Simulation summary

According to r2SCANh, rhombohedral Cl$_{3}$CsIn (No. 148) has a theoretical band gap E$_{g}$ of 2.23 eV. Experiment gives Cl3CsIn (charge-ordered distorted double perovskite, I4/m) an optical gap of 2.9 eV (300 K, optical absorbance in diamond anvil cell).
According to LAK, CsCrSO6 (P312) has a largest on-site spin moment of 1.312 μB.
According to r2SCAN+rVV10, rhombohedral BiPTe$_{3}$ (No. 160) (remark: doubtful: it includes the strain energy of another functional's geometry) has a formation enthalpy of 0.02 eV atom⁻¹.
At the r2SCAN level, Ga5AlN3As3 (P3m1) shows a V/N of 16.5 Å^3/atom.
At the PBEsol level, tetragonal AlAuMn$_{2}$ (No. 123) (remark: without LO-TO splitting) shows a highest Γ-point phonon frequency of 298 1/cm.
At the MACE-MPA-0 (machine-learned potential) level, Ta2Pd2GeSi (Pmc21) shows a Hill shear modulus of 73.95 GPa, an aggregate Young's modulus Y (VRH) of 198.1 GPa, a Hill-averaged Poisson ratio of 0.340, a polycrystalline longitudinal elastic wave velocity v$_{l}$ of 4.991 km s⁻¹, an aggregate shear-wave velocity V$_{S}$ of 2.460 km s⁻¹ and a θ$_{D}$ from the mean sound velocity of 331.3 K.
According to r2SCAN, triclinic Hf$_{2}$N$_{4}$NbV (No. 2) (P$\bar{1}$-ordered, unlike-pair fraction 60%) has a V/N of 10.9 Å^3/atom.
At the PBEsol+SOC level, trigonal Al$_{6}$Cu$_{3}$Pt (No. 156) shows a theoretical band gap E$_{g}$ of 0.00 eV.
According to r2SCAN, Na2YBiTe4 (P2/m) has a bulk modulus B$_{0}$ of 31 GPa.
According to r2SCAN, orthorhombic AgMgSe$_{4}$Zn$_{2}$ (No. 40) has a formation enthalpy of -0.73 eV atom⁻¹.
At the PBEsol+D3(BJ) level, rhombohedral CS$_{14}$ (No. 166) shows a frequency of the lowest Γ-point optical mode (negative values denote imaginary frequencies) of 43.26 1/cm.
At the PBEsol level, monoclinic Co$_{6}$NiPt (No. 12) (ε_[100] = -2.4%, uniaxial) shows a net magnetic moment μ of 1.38 μB/atom.